Computed values

Compound	Symmetry	System	expt.	Functional	Remark	Result
Sr₂InTaO₆	Fm3̄m	-	-	DFT (r2SCAN)	doubtful	electron effective mass m* 1.78 mₑ
In₃AlGa₂N₆	P31m	-	-	DFT-PBEsol	-	lowest q = 0 optical phonon frequency ν_opt (minus sign if imaginary) 112.0 1/cm
InScSi₂O₇	C2	-	-	DFT-PBE	-	θD from the mean sound velocity 579.3 K
PdNiSi₂	Pmm2	-	-	SevenNet-0 (machine-learned potential)	doubtful: it relaxed to a cell whose proportions differ from the given one's by over 8%	V/N 13.1 Å³/atom
Au3Zn	Pm-3m	on the lattice of Au3Cd	-	DFT-PBEsol	-	average nearest-neighbour interatomic distance 2.916 angstrom; average distance from the Zn site to its 12 nearest neighbors 2.916 angstrom
CdGeCl₆	-	isolated sheet, with the lattice vectors of CdSiCl₆	-	DFT-PBE	-	lowest q = 0 optical phonon frequency ν_opt (minus sign if imaginary) 48.06 1/cm
ordered MgBr₀.₅Cl₁.₅	P1̄	-	-	HSE06@PBE	-	calculated E_gap 6.33 eV
ordered Mg₀.₁₂₅Cd₀.₃₇₅Zn₀.₅O	P3m1	+1% (0001) biaxial strain	-	DFT-PBEsol	-	directionally averaged hole effective mass (harmonic mean) 0.278 mₑ; E(ε) − E(0) 1.119 meV/atom; average in-plane stress (σxx + σyy)/2 (tensile > 0) 1.498 GPa
GdRu₂	Fd3̄m	-2.4% (001) biaxial strain	-	PET-OMat-S (machine-learned potential)	-	V/N 18.0 Å³/atom
Ti2CoPtSi2	P21/m	-	-	SevenNet-0 (machine-learned potential)	-	formation energy -0.95 eV per atom
InBSb₂	P3m1	-0.8% (112̄0) biaxial strain	-	PBE+D3(BJ)	doubtful: the k-mesh, or the interpolation on it, may be too coarse	average DOS within approximately ±0.2 eV of the Fermi level 0.241 states/eV per atom
Sr5Ta2V2O15	P-3m1	-	-	DFT (r2SCAN)	-	net magnetization 0.00 Bohr magnetons per atom
Pb₂SnTiO₆	Pmm2	-	-	SevenNet-l3i5 (machine-learned potential)	-	formation energy -1.84 eV per atom
Ta₂Ru₂IrCo₃	C2/m	-	-	MACE-MPA-0 (machine-learned potential)	-	V/N 13.7 Å³/atom
O3-type NaCrS₂	-	-1% (0001) biaxial strain	-	MACE-MPA-0 (machine-learned potential)	-	E(ε) − E(0) 1.900 meV/atom; average in-plane stress (σxx + σyy)/2 (tensile > 0) -1.680 GPa
Al₂Cu	I4/mmm	-	-	DFT-PBE	-	average DOS within approximately ±0.2 eV of the Fermi level 0.365 states/eV per atom
Al3As2Sb	I-4m2	on the lattice of Ga3As2Sb	-	PET-MAD-S 1.6 (machine-learned potential)	-	stiffness matrix element C44 46.72 GPa; Poisson's ratio (Hill) 0.268; polycrystalline longitudinal elastic wave velocity vl 5.296 km s⁻¹; isotropic aggregate VS 2.983 km s⁻¹; θD from the mean sound velocity 338.9 K
cubic BaZrO₃	-	-	smallest direct gap 4.89 eV (cubic perovskite, UV-visible transmittance)	HSE06@PBE	-	calculated minimum direct band gap 5.301 eV
B2 TiRu	Pm-3m	-2.4% biaxial strain in the (001) plane, other dimensions held	-	PET-OMAD-S (machine-learned potential)	-	lowest q = 0 optical phonon frequency ν_opt (minus sign if imaginary) 242.9 1/cm
NaHF2	R-3m	-	volume 11.98 Å³/atom (diffraction)	DFT (r2SCAN)	-	V/N 11.6 Å³/atom
NbGe₂Sb	R3m	-	-	DFT-PBEsol	-	average DOS within approximately ±0.2 eV of the Fermi level 0.574 states/eV per atom; average vF 3.572 10⁵ m/s
ZrTaCSi	R3m	-	-	DFT-PBE	-	cell parameter a 3.226 angstrom; lattice parameter c 20.13 angstrom; D_calc 8.575 g cm⁻³; average nearest-neighbour interatomic distance 2.356 angstrom; minimum distance from Zr to its nearest neighbors 2.293 angstrom; distance from Zr to its farthest first-shell neighbor 2.293 angstrom
In₇PAs₆	R3m	-	-	SevenNet-0 (machine-learned potential)	-	V/N 29.1 Å³/atom
Ti₅MoN₆	C2/m	-2.4% axial strain in the [001] direction	-	SCAN	-	average DOS within approximately ±0.4 eV of the Fermi level 0.419 states/eV per atom
PtIrGeSi	Pmn2₁	-	-	DFT-PBEsol	-	average DOS within approximately ±0.2 eV of the Fermi level 0.152 states/eV per atom
AcN	P6₃mc	-	-	DFT (r2SCAN)	-	cell parameter a 4.288 angstrom; lattice parameter c 6.269 angstrom; D_calc 8.020 g cm⁻³; average nearest-neighbour interatomic distance 2.543 angstrom
rock-salt CaSe	Fm-3m	-	band gap 3.85 eV (NaCl type, single crystal, 2 K, indirect, X conduction band to Γ valence band)	B3PW91	-	calculated E_gap 3.42 eV
WMo3N4	P-3m1	-	-	DFT-PBEsol	-	average DOS within approximately ±0.4 eV of the Fermi level 0.381 states/eV per atom
VWN₂	R3̄m	with the lattice vectors of TiWN₂	-	DFT-PBE	-	net magnetization 0.31 Bohr magnetons per atom
Mo2S3Te	-	sheet, +1.5% biaxial strain in its plane	-	HSE06@PBE	-	calculated E_gap 1.71 eV
orthorhombic SrSnO₃	Pnma	+2% axial strain in the [010] direction	-	PBE+D3	-	electron effective mass m* 0.40 mₑ
ordered W₀.₅Mo₀.₅O₃	P4/mmm	ordering with P4/mmm symmetry, 33% of pairs unlike	-	DFT-PBEsol	-	V/N 13.7 Å³/atom